According to PBEsol, B2 PdCu (under uniaxial strain of +2% in the [110] direction, other dimensions fixed) has a calculated bandgap of 0.00 eV. In experiments on unstrained PdCu (Pm-3m), the band gap is 0 eV (metallic, no gap).